Ni3Sn2In (Cmcm); DFT (PBEsol); ΔEf: -0.24 eV per atom
trigonal InNi₈CuSn₂ (P3m1, trigonal); r2SCAN+rVV10; V/N: 12.6 Å³/atom
V2SnPt2Te10 (Cm); rVV10; ΔEf: -0.24 eV per atom
orthorhombic FeMo₄CoAl₆ (Amm2, orthorhombic); PET-OMat-S (machine-learned potential); V/N: 14.6 Å³/atom
trigonal NbZrSTe₃ (P3m1, trigonal); r2SCAN+rVV10; ΔEf: -0.89 eV per atom
rhombohedral LiIrPb₂O₆ (R3, rhombohedral); DFT (PBEsol) (remark: without LO-TO splitting); top zone-centre optical mode: 628 1/cm
tetragonal NbRu₂Pt (P4/mmm, tetragonal); SCAN+rVV10; V/N: 14.4 Å³/atom
tetragonal Ca₃HfTiO₇ (I4mm, tetragonal), at p = 12 GPa; DFT (r2SCAN); volumetric strain: -6.430 %
Al2TeSe (P-6m2); PET-OMat-S+D3(BJ) (machine-learned potential); elastic constant C44: 8.34 GPa; Poisson's ratio from the Hill-averaged bulk and shear moduli: 0.252
LiAg2TaSe4 (I-4), -1.5% uniaxial strain along [100]; GLLB-SC (remark: doubtful); effective mass of electrons: 0.70 m_e
orthorhombic VTe (Cmcm, orthorhombic); DFT (PBEsol); V/N: 20.7 Å³/atom [expt.: VTe (P63/mmc): volume 20.61 Å³/atom (diffraction)]
cubic V₆MoFe (Pm3̄, cubic); SCAN+rVV10; computed VBM–CBM gap: 0.00 eV
trigonal AuSnCo₆In₄ (P3m1, trigonal); DFT (r2SCAN); ρ: 9.508 g/cm³; average nearest-neighbor distance: 2.574 Å; unit-cell parameter a: 4.299 Å; c-axis length: 12.31 Å; average nearest-neighbor distance at the 14-coordinate Sn site: 3.239 Å
rhombohedral ordered HgSe₀.₁₂₅Te₀.₈₇₅ (R3m, rhombohedral); hybrid DFT (HSE06) (remark: doubtful: it includes the strain energy of another functional's geometry); ΔEf: -0.28 eV per atom
monoclinic BiSbSe₃ (P2₁/m, monoclinic); DFT (PBEsol); effective mass of electrons: 0.11 m_e
rhombohedral Ta₂V₃W (R3̄m, rhombohedral), -2% isotropic strain within the (112̄0) plane; HISS+SOC; computed VBM–CBM gap: 0.00 eV
rhombohedral Ca₂Ir₃Pb (R3̄m, rhombohedral); rMS-RPBEl; V/N: 19.9 Å³/atom
Rh6CuNiAl4 (I4/mmm), -1.2% biaxial strain in the (001) plane; DFT (PBEsol); magnetization M: 0.12 μB/atom
monoclinic SrMg₃PbN₄ (Cm, monoclinic), +1.5% uniaxial strain parallel to [001]; DFT (PBEsol); V/N: 14.7 Å³/atom
rhombohedral LaFCl₂ (R3m, rhombohedral); DD-PBE0; computed Eg (direct): 7.459 eV
trigonal CoPt₂Ni₉ (P3̄m1, trigonal), -0.5% isotropic strain within the (0001) plane; PET-OMat-S (machine-learned potential); strain energy: 0.776 meV/atom; half-trace of the in-plane stress tensor (compression negative): -2.125 GPa
stannite Cu₂HgGeS₄, +2% biaxial (100) strain at constant perpendicular cell length; hybrid DFT (HSE06); computed VBM–CBM gap: 1.07 eV [expt.: unstrained Cu2HgGeS4 (high-temperature orthorhombic, Pmn21): band gap 1.6 eV]
triclinic Zr₈OsRu (P1̄, triclinic); DFT (r2SCAN); longest Os–neighbour distance in the first coordination sphere: 2.830 Å
trigonal In₃Al₃P₂As₄ (P3m1, trigonal), +0.75% isotropic strain within the (0001) plane; DFT (PBEsol); direction-averaged hole mass mh (harmonic mean): 0.138 m_e; strain energy: 1.158 meV/atom; half-trace of the in-plane stress tensor (compression negative): 1.018 GPa